Compound & Symmetry & System & Theory & Remark & Bulk modulus K [GPa] & lab value \\
\hline
inyoite (CaB3O3(OH)5·4H2O) & - & - & revPBE+D3 & - & 30 & - \\
gillespite I (BaFeO10Si4) & - & - & r²SCAN0, Reuss's bound, as under hydrostatic pressure & - & 86 & bulk modulus 62 GPa (gillespite I (tetragonal), single crystal, isothermal, static compression) \\
skutterudite RhSb3 & - & - & rVV10 & - & 82 & bulk modulus 95 GPa (skutterudite) \\
TeYb & Fm-3m, #225 & - & SCAN & - & 41 & bulk modulus 46 GPa (powder, high-pressure X-ray diffraction) \\
β-CSi & - & geometry: r2SCAN & AFQMC, under hydrostatic pressure & in a supercell of 8 atoms, carried to the infinite crystal by the RPA & 228 & bulk modulus 210 GPa (cubic, polycrystal, 293 K) \\
cubic Laves phase Fe2Zr & - & - & revPBE & - & 139 & bulk modulus 129 GPa (polycrystal, sound velocities) \\
K2Cd(CN)4 & Fd-3m & - & rev-vdW-DF2 & - & 17 & - \\
rock-salt SeSr & Fm-3m, #225 & - & vdW-DF-cx & - & 45 & bulk modulus 45 GPa (powder, high-pressure X-ray diffraction) \\